Calculated properties

crystal & space group & case & method & result & measured \\
\hline
alpha-TiO & C2/m & - & SevenNet-0 (machine-learned potential) & volume 10.8 Å^3/atom & volume = 10.80 Å³/atom (diffraction) \\
ScAl2InN4 & Pmmm & - & r2SCAN & volume 10.4 Å^3/atom & - \\
Ti$_2$NbAl$_9$ & C2/m & substitutional Mn on the Ti site (Mn$_{Ti}$), sublattice concentration 1/6 & PBEsol & density of states N(E) averaged over approximately E$_F$ ± 0.4 eV 0.358 states/eV per atom; spin polarization around the Fermi energy 3.47 %; net μ$_{spin}$ per cell 1.92 Bohr magnetons; largest local spin magnetic moment μ$_{spin}$ 2.074 Bohr magnetons & - \\
Mn$_3$Ir & - & (0001)-cut slab, approx. thickness 8 Å, Mg instead of the outermost Mn & r2SCAN & density of states N(E) averaged over approximately E$_F$ ± 0.2 eV 0.793 states/eV per atom & - \\